Simulation summary

B3 aluminum phosphide, -3% biaxial strain in the (001) plane | DFT (PBE) | mean atomic volume 20 Å³ per atom
zinc-blende gallium antimonide (F4̄3m, No. 216) | PBEsol on HSE06 bands+SOC | 300 K electron mobility averaged over x, y and z 35280 cm² V⁻¹ s⁻¹ | mean electron mobility in the plane of strain at 300 K 35280 cm² V⁻¹ s⁻¹ | 300 K electron mobility, perpendicular to the plane of strain 35280 cm² V⁻¹ s⁻¹ | μ_p at 300 K (isotropic average) 924.7 cm² V⁻¹ s⁻¹ | μ_p (∥ strained plane, avg., 300 K) 924.7 cm² V⁻¹ s⁻¹ | mobility of holes along the normal to the strained plane at T = 300 K 924.7 cm² V⁻¹ s⁻¹ [observed: electron mobility = 5000 cm²/(V s) (295 K), hole mobility = 1400 cm²/(V s) (ZnS type)]
half-Heusler MgPdSb | DFT-LDA | mean atomic volume 20 Å³ per atom
tetragonal Al₂AsInP₂ (I4̄m2, No. 119), +3% biaxial strain in the (001) plane, other dimensions held | DFT (PBEsol) | calculated bandgap 1.4 eV